* Zn2SnO4 [I-42d]: r2SCAN+rVV10 formation energy -1.6 eV per atom
* LaYSc2Te6 [P21/c]: r2SCAN+rVV10 formation energy -1.6 eV per atom
* Ti9In3O2 [P-3m1], spin polarisation off: DFT-r2SCAN formation energy -1.0 eV per atom
* FeBeB [Cmcm]: DFT-r2SCAN formation energy -0.2 eV per atom
* Bi2Mn13Al4Ge2O28 [C2/m]: r2SCAN+U formation energy -2.2 eV per atom
* NaTc12Br25 [P-1]: r2SCAN+rVV10 formation energy -0.6 eV per atom
* Mg5HfPt6 [Cmmm]: DFT-r2SCAN formation energy -1.0 eV per atom
* Rb2Te5 [C2/m]: r2SCAN+rVV10 formation energy -0.6 eV per atom
* SrNb2O6 [Pnma]: DFT-r2SCAN formation energy -3.1 eV per atom
* Sr6Ge2O [P21/c]: r2SCAN+rVV10 formation energy -1.1 eV per atom
* Ba4SnS5 [I4]: r2SCAN+rVV10 formation energy -2.0 eV per atom
* BaMgSi [P4/nmm]: DFT-r2SCAN formation energy -0.5 eV per atom
* PbGe3Se4 [Pm]: DFT-r2SCAN formation energy -0.3 eV per atom
* Ti4N [C2/m]: DFT-r2SCAN formation energy -0.9 eV per atom
* CrTi2O6 [C2/m]: r2SCAN+U formation energy -2.8 eV per atom
* K2Pd3P2 [Cmcm]: DFT-r2SCAN formation energy -0.5 eV per atom
* HfSn9O20 [C2/m]: DFT-r2SCAN formation energy -2.1 eV per atom
* K8Li8Pb7VF48 [P312]: PBE0 formation energy -2.6 eV per atom
* Ti4VGe3 [P-31m]: DFT-PBEsol formation energy -0.7 eV per atom
* Mo2FeB2 [P4/mbm]: DFT-r2SCAN formation energy -0.5 eV per atom
* Y6Ag5Tl [Cmmm]: DFT-r2SCAN formation energy -0.4 eV per atom
* LaNiSn2 [Cmcm]: r2SCAN+rVV10 formation energy -0.7 eV per atom
* Na5Au4Zn4 [I4/m]: DFT-r2SCAN formation energy -0.2 eV per atom
* chalcopyrite CuBS2: r2SCANh formation energy -0.5 eV per atom
* Pd7In [Fm-3m]: DFT-r2SCAN formation energy -0.2 eV per atom
* ThMoSn2 [Pnma]: r2SCAN+rVV10 formation energy -0.2 eV per atom
* MgNbFe4 [F-43m]: DFT-r2SCAN formation energy 0.0 eV per atom
* Hf5Ga3 [P63/mcm]: DFT-r2SCAN formation energy -0.5 eV per atom [measured: formation enthalpy -360 kJ/mol, or -0.47 eV per atom (give or take 0.022, by direct synthesis calorimetry)]
* InGaS3 [Cmc21]: DFT-r2SCAN formation energy -0.8 eV per atom
* Ca2MgSb2 [Pnma]: r2SCAN+rVV10 formation energy -1.1 eV per atom
* In8Ir(PF6)7F6 [P1], no spin: DFT-r2SCAN formation energy -2.5 eV per atom
* Sc7InCr8Te8O48 [P-1]: r2SCAN+U formation energy -2.3 eV per atom